At the DFT-PBEsol level, SrGeN$_{2}$O$_{8}$ (C2/m) shows a mean electron mass of 0.64 electron masses.
According to PET-OMat-S (machine-learned potential), RhKSe$_{2}$ (R-3m) has a volume of 23 Å³ per atom.
At the MS2 level, LaTeO (Cmce) shows a density of states within about 0.4 eV of the Fermi level of 0.191 states/eV per atom.
According to GLLB-SC, 2H-aluminium phosphide has a hole mass (harmonic mean over directions) of 0.513 m_e.
According to DFT (r2SCAN), MoLi$_{2}$Se$_{4}$ (Fd-3m) has a mean electron mass of 0.50 electron masses.
At the HSE06+BSE level, Xe (xenon) (Fm-3m) (under 2 GPa) shows a binding energy of the lowest direct exciton of 0.771 eV, an energy of the lowest bright exciton of 6.761 eV and a refractive index at 589 nm with excitons of 1.801. Measurements on Xe (solid, Fm-3m) at ambient pressure find an exciton binding energy of 1 eV (single crystal, n=1 Frenkel exciton) and a refractive index of 1.485 (at 589 nm, 80 K).
At the HSE06+D3 level, C$_{12}$H$_{12}$O$_{4}$ (C2/m) (under 4.5 GPa) shows a volume of 7 Å³ per atom.
According to DFT-PBEsol, Sc2N3 (P-3m1) has a density of 3.865 g/cm³, a mean distance to the nearest neighbour of 2.146 Å and a mean distance from the Sc site to its 7 nearest neighbours of 2.240 Å.
At the DFT (LDA) level, Nb3Mo5 (Imm2) shows a density of states within about 0.2 eV of the Fermi level of 0.521 states/eV per atom.
At the RS-DDH level, TiBi$_{2}$CaO$_{6}$ (R3) (under 8 GPa) shows an onset of strong absorption (10 per μm) of 4.292 eV, a reflectance at 589 nm of 17.27 %, a refractive index at 589 nm of 2.422, an extinction coefficient at 589 nm of 0.000, a refractive index at 193 nm of 2.568 and an extinction coefficient at 193 nm of 1.487.
According to DFT (r2SCAN), Ag$_{2}$CaBaTe$_{2}$F$_{2}$ (P4mm) has a volume of 23 Å³ per atom.
According to Stillinger-Weber (force field), Zn$_{2}$Hg$_{2}$S$_{3}$Te (R3m) ((11-20) plane strained biaxially by -0.5%) has an energy relative to the unstrained cell of 0.433 meV/atom and a mean in-plane stress, positive in tension of -0.554 GPa.
According to HISS, SnAg$_{2}$Ca$_{3}$ (P4/mmm) (in the Ca$_{3}$Ag$_{2}$Ga lattice) has a computed band gap of 0.0 eV.
According to SOGGA11-X, elpasolite YbNaCs$_{2}$Cl$_{6}$ (remark: 4f levels left out) has a computed band gap of 8.4 eV. Measurements on YbNaCs2Cl6 (Fm-3m) find an optical gap of 4.12 eV (nanostructure, UV-vis absorption).
According to MACE-MPA-0 (machine-learned potential), La8O8Te3S (P4/mmm) has an elastic constant C44 of 12.83 GPa, a Poisson's ratio (Hill average) of 0.321, a longitudinal speed of sound in a polycrystal of 4.080 km/s, a transverse speed of sound in a polycrystal of 2.094 km/s and an elastic Debye temperature of 250.5 K.
According to DFT (r2SCAN), AuPdV$_{2}$ (P4/mmm) (in the V$_{2}$PdCu lattice) has an elastic constant C13 of 237.5 GPa, an elastic constant C33 of 458.9 GPa, an elastic constant C44 of 165.3 GPa and a Poisson's ratio (Hill average) of 0.328.